Calculated properties

Within r²SCAN, K₃RuO₄ (space group P-1, #2) is found to have an enthalpy of formation of -1.45 eV per atom.
ScTiFe₄ (space group P-3m1, #164) was studied in GGA-PBE, where its V/N equals 13.4 Å^3/atom.
Ca2CuO2Cl (space group R-3m) was studied in an optimally tuned hybrid (PBE-based, with a spin-orbit correction), where its calculated lowest direct band gap minus fundamental band gap from the optimally tuned hybrid equals 0.07 eV.
Within GGA-PBE, Hg₃Nb₂S₂Cl₁₂ (space group R-3m, #166) is found to have an enthalpy of formation of -1.01 eV per atom.
Within HSE, orthorhombic LaGaO3 (space group Pnma) is found to have a calculated Eg (direct) of 5.56 eV, a density of 7.22 g cm⁻³ and a ΔE vs. competing phases of 9 meV atom⁻¹. Experimentally, LaGaO3 (Pnma) has a band gap of 4.4 eV and a density of 7.208 g/cm³ (perovskite, from unit-cell volume).
CoMnO₄ (space group P-42₁m, #113) was studied in r²SCAN, where its density equals 5.58 g cm⁻³, its cohesive energy (E_coh) equals 4.76 eV per atom and its DOS at the Fermi level equals 0.051 per eV per atom.
LiAl₃Sb₂Te₂ (space group F-43m, #216) was studied in HSE, where its calculated Eg (direct) equals 1.32 eV.
V₃O₄ (space group I4₁/amd, #141) was studied in r2SCAN+U, where its density equals 4.77 g cm⁻³ and its ΔE vs. competing phases equals -9 meV atom⁻¹.
Within r2SCAN+U, Mn₅CrO₈ (space group C2/m, #12) is found to have an enthalpy of formation of -2.12 eV per atom.
ZnGa₂SiN₄ (space group I-4, #82) was studied in HSEsol, where its V/N equals 10.6 Å^3/atom.
Within r2SCAN+rVV10, Rb4RaU3O12 (space group Fmm2) (no spin) is found to have a density of 6.32 g cm⁻³ and a cohesive energy (E_coh) of 5.85 eV per atom.
Within r²SCAN, LiPdO₂ (space group C2/m, #12) is found to have a density of 6.07 g cm⁻³, a ΔE vs. competing phases of 176 meV atom⁻¹ and a cohesive energy (E_coh) of 3.91 eV per atom.
Within r2SCAN+U, Y₂MgVO₆ (space group P2₁/c, #14) is found to have a calculated Eg (direct) of 1.11 eV.
Pr3Ru3I (space group R-3m) was studied in r²SCAN, where its V/N equals 28.3 Å^3/atom.
Within r2SCAN+rVV10, Na₃Mn₃BiP₂ (space group C2/m, #12) is found to have an enthalpy of formation of -0.55 eV per atom.
Within GGA-PBE, CsRbSe (space group Pnma, #62) is found to have a net spin moment of 0.00 μB/atom.
AgBS₂ (space group I-42d, #122) was studied in r²SCAN, where its high-frequency dielectric constant ε∞ (r2SCAN) equals 7.04.
zirconium trichloride (space group P-62m, #189) was studied in r2SCAN+rVV10, where its V/N equals 26.4 Å^3/atom. Measurements on ZrCl3 (C2/m) find a volume of 40.84 Å³/atom (diffraction).
MnFeF₆ (space group P2₁/c, #14) was studied in GGA-PBE, where its density equals 3.47 g cm⁻³, its ΔE vs. competing phases equals 27 meV atom⁻¹, its cohesive energy (E_coh) equals 4.27 eV per atom and its DOS at the Fermi level equals 0.30 per eV per atom.
ZrNiGa₂ (space group Cmcm, #63) was studied in r²SCAN, where its density equals 7.86 g cm⁻³, its ΔE vs. competing phases equals -32 meV atom⁻¹, its cohesive energy (E_coh) equals 4.65 eV per atom and its DOS at the Fermi level equals 0.48 per eV per atom.
Fe₃MoO₆ (space group R3, #146) was studied in r²SCAN, where its calculated Eg equals 0.08 eV.
LiAlVF₆ (space group P-31c, #163) was studied in r2SCAN+U, where its calculated Eg equals 4.07 eV.
calcium metatantalate (space group Pmc2₁, #26) was studied in r²SCAN, where its density equals 7.12 g cm⁻³, its ΔE vs. competing phases equals 28 meV atom⁻¹ and its cohesive energy (E_coh) equals 7.16 eV per atom.
CaFeF5 (space group C2/c) was studied in r2SCAN+U+rVV10, where its net spin moment equals 0.00 μB/atom.
AgCuF₅ (space group P-1, #2) was studied in HSE, where its site magnetic moment (max.) equals 1.25 Bohr magnetons and its net magnetization equals 0.00 T.
RbLiSb2O6 (space group P-1) was studied in r2SCAN+rVV10, where its enthalpy of formation equals -1.84 eV per atom.
Within r²SCAN, PtZnGa (space group P4₂/mmc, #131) is found to have an enthalpy of formation of -0.54 eV per atom.
(C₂H₃N)₂(Br₂) (space group C2/m, #12) was studied in vdW-DF2, where its calculated Eg (direct) equals 2.18 eV.
CsKPt₂Te₄ (space group Cm, #8) was studied in HSE, where its calculated Eg (direct) equals 1.49 eV.
Within r²SCAN, LaCuSb₂ (space group P4/nmm, #129) (spin-restricted) is found to have a density of 7.37 g cm⁻³, a cohesive energy (E_coh) of 4.06 eV per atom and a DOS at the Fermi level of 0.354 per eV per atom.
NaGe₂N₃ (space group Cm, #8) was studied in r²SCAN, where its density equals 4.77 g cm⁻³, its ΔE vs. competing phases equals 31 meV atom⁻¹ and its cohesive energy (E_coh) equals 4.18 eV per atom.
Tl₂PbO₂ (space group Pna2₁, #33) was studied in HSE, where its calculated Eg equals 1.51 eV.